Simulation summary

| Crystal | Space group | experiment | Theory | Result |
|---|---|---|---|---|
| SrCu(PO4)F | P212121 | - | r²SCAN+U | atomic volume 12.0 Å³/atom |
| Li4GaSbO6 | C2, No. 5 | - | DFT (r2SCAN) | electronic contribution to the dielectric constant from r2SCAN 3.34 |
| Li2B3O4F3 | P2_12_12_1, No. 19 | - | BSE on r²SCAN | linear dichroism at the F 1s absorption edge 2.08 Mb; BSE core-exciton binding energy of the first F K-edge peak -0.6 eV |
| Cu2Ga2Se3S | C2, No. 5 | CuGaS0.5Se1.5 (alloy, I-42d): band gap = 1.87 eV (experimental value quoted from Samanta) | DFT (r2SCAN) | calculated lowest direct bandgap 0.73 eV |
| AgMg2InTe4 | I-42m, No. 121 | - | DFT (r2SCAN) | r2SCAN λep at a hole doping of 0.1 h⁺/atom 0.56; Allen–Dynes log-average phonon frequency (0.1 holes/atom, r2SCAN) 4.1 meV; r2SCAN-based critical temperature for superconductivity in anisotropic theory under p-type doping of 0.1 holes per atom 0.7 K; r2SCAN-calculated critical temperature for superconductivity at a hole doping level of 0.1 per atom 0.7 K |
| Sr2Si3O8 | P2_1/c, No. 14 | - | r²SCAN0 | atomic volume 14.0 Å³/atom |
| HfTa4B6 | Cmmm, No. 65 | - | DFT (r2SCAN) | net magnetic moment μ 0.00 μ_B/atom |
| Zn3Al2Te6 | R3, No. 146 | - | DFT (r2SCAN) | theoretical density 5.04 g cm⁻³; ΔE vs. competing phases 18 meV/atom; atomisation energy per atom 2.85 eV atom⁻¹ |
| Sc2VCo3 | R-3m, No. 166 | - | phonons alone in r²SCAN, at 300 K | mean free path of conduction electrons at 300 K with the r2SCAN meta-GGA 6.3 nm |
| orthorhombic perovskite yttrium scandate | - | YScO3 (cubic sesquioxide, Ia-3): thermal conductivity = 4.1 W/(m K) (single crystal, undoped) | Boltzmann equation in the hybrid HSE06 | fractional contribution of the wave-like channel to κph at T = 300 K (BTE, HSE06 force constants) 18.06 %; ratio of κL along the most conductive direction to that along the least conductive at 300 K (Boltzmann transport, HSE06) 1.09; HSE06-BTE phonon thermal conductivity at 300 K, minimised over all directions 3.23 W/(m K); HSE06-BTE average phonon linewidth normalized by frequency at 300 K 3.81 %; average lattice thermal conductivity at 300 K from the Boltzmann transport equation (HSE06) 3.34 W/(m K); orientation-averaged phonon thermal conductivity at 300 K for a crystallite size of 20 nm, calculated with the HSE06 hybrid functional 2 W/(m K) |
| CaBi | P6_3/mmc, No. 194 | - | r²SCAN+rVV10 | theoretical density 6.04 g cm⁻³; ΔE vs. competing phases 1 meV/atom; atomisation energy per atom 3.32 eV atom⁻¹; N(EF) 0.25 per eV per atom |
| Ca3Ga3Al | C2/m, No. 12 | - | DFT (r2SCAN) | atomic volume 24.2 Å³/atom |